First-principles data

formula, symmetry, system, theory, remark, result, expt.
Ba2SnO4 (barium orthostannate), #55, keeping the Ba2PtO4 lattice, HSE, -, average nearest-neighbor distance ⟨dNN⟩ 2.220 Å; mean bond length between the Sn site and its 6 nearest neighbours 2.121 Å, -
Cr2LaSi2C, #123, under uniaxial strain of -0.5% in the [001] direction, HSE, -, average DOS within approximately ±0.2 eV of the Fermi level 0.299 states/eV per atom; elastic strain energy 0.359 meV atom⁻¹; uniaxial stress σ (positive in tension) -1.543 GPa, -
SnHg4Se5, I-4, -, HSE, without LO-TO splitting, highest optical phonon frequency at Γ 167 1/cm, -
TaPtPd4, P2/m, -, HSE, -, mean atomic volume 15.2 Å3/atom, -
Li2BaSe2, P-3m1, -, r²SCAN, -, ρ 4.015 g/cm³; average nearest-neighbor distance ⟨dNN⟩ 2.703 Å; cell parameter a 4.458 Å; c-axis length 7.428 Å; mean bond length between the Se site and its 4 nearest neighbours 2.674 Å, -
Nb4N2SnS, P-6m2, -, PET-OMat-S (machine-learned potential), -, formation energy -0.74 eV per atom, -
Cu2CaSiO4, #121, -, r²SCAN, -, electron band mass 0.41 m₀, -
GaCd2CuTe4, #121, -, HSE, -, calculated smallest direct gap 1.321 eV, -
Ti3VCr2N6, C2/m, -, r²SCAN, -, average DOS within approximately ±0.4 eV of the Fermi level 0.425 states/eV per atom; spin polarisation in the vicinity of the Fermi level 8.40 %; max. Γ phonon freq. (computed cell) 637.1 1/cm; maximum site-projected spin moment 2.397 Bohr magnetons, -
PTaO4, #38, -, r²SCAN+D3(BJ)-ATM, -, ε∞ (isotropic average) 3.776; mean long-wavelength refractive index 1.943, -
Mo3SnS5Te3, #156, -, r²SCAN+D3(BJ), -, formation energy -0.55 eV per atom, -
CuAgF6, #149, +3.6% shear deformation between [11-20] and [1-100], PBEsol+SOC, "doubtful: a missing or small moment may come from starting with too little spin, or none", maximum site-projected spin moment 0.000 Bohr magnetons, -
Ti2N (dititanium nitride), #164, +1.2% shear deformation between [11-20] and [1-100], LDA, -, calculated band-gap energy 0.00 eV, -
ordered Sc0.25Ga0.25Al0.5N, #65, -, GGA-PBEsol, -, wavenumber of the lowest-lying optical phonon at the Brillouin zone centre (negative if imaginary) 177.2 1/cm; ε∞ (isotropic average) 7.031; mean long-wavelength refractive index 2.652, -
Os2TiGe, #225, -, HSE, without LO-TO splitting, highest optical phonon frequency at Γ 276 1/cm, -
tetragonal magnesium fluoride, -, Pnnm starting model, r²SCANh, -, calculated band-gap energy 9.19 eV, band gap 12.4 eV (reflectance)